First-principles data

1. GaN, +3.6% biaxial strain in the (11-20) plane: PET-OMat-S (machine-learned potential) mean atomic volume 12.4 Å^3/atom [experiment: unstrained GaN (P63mc): volume = 11.52 Å³/atom (diffraction)]
2. Ni3Si (#221): PBE (remark: without LO-TO splitting) ω_max(Γ) 321 cm⁻¹
3. Ca2AuGaO4 (#123): LDA mean density of states in a window of roughly ±0.2 eV centred on EF 0.147 states/eV per atom
4. wurtzite ZnS (P63mc): PBE+D3 c33 151.4 GPa, c44 28.62 GPa [experiment: C33 = 138 GPa (single crystal, ultrasonic), C44 = 28.6 GPa]
5. ordered CdS0.2Se0.8 (#160), +3% biaxial strain in the (001) plane: HSE06 theoretical direct gap Eg,dir 1.451 eV
6. La3PbC (Pm-3m): PET-MAD-S 1.6 (machine-learned potential) mean atomic volume 28.2 Å^3/atom
7. Ag5AsBr2 (#166): r2SCAN mean density of states in a window of roughly ±0.2 eV centred on EF 0.162 states/eV per atom
8. TiHf2SiO8 (#6): PBEsol harmonic mean of the directional hole effective masses 1.833 m0
9. InGa4AlSb6 (#8), -1.5% biaxial strain in the (001) plane: LDA ΔE vs. the undeformed cell 4.093 meV per atom, half-trace of the in-plane stress tensor (compression negative) -1.547 GPa
10. Fe2Co2PdNi3 (#25): WC magnetic moment 1.40 Bohr magnetons per atom
11. monoclinic HfO2 (#14): HSE06@PBE theoretical direct gap Eg,dir 5.916 eV [experiment: smallest direct gap = 5.61 eV (monoclinic, powder, 300 K, diffuse reflectance)]
12. ZrCuHg2 (#216), +2% biaxial strain in the (001) plane: PBEsol mean density of states in a window of roughly ±0.2 eV centred on EF 0.408 states/eV per atom, average Fermi velocity 5.634 10⁵ m/s, ΔE vs. the undeformed cell 2.253 meV per atom